Simulation summary

* BaO$_{6}$Te$_{2}$ in Cmcm: r²SCAN bulk modulus 87 GPa [experiment: bulk modulus 88 GPa (synchrotron X-ray diffraction in a diamond-anvil cell)]
* Ba$_{2}$O$_{6}$OsSc in Fm$\bar{3}$m: PBE maximum local moment m$_{max}$ 1.18 μ_B, μ$_{0M}$ 0.00 T, magnitude of the spin polarisation P at the Fermi energy 0.0 %, energy of the lowest non-ferromagnetic order relative to the ferromagnetic state -131 meV per magnetic atom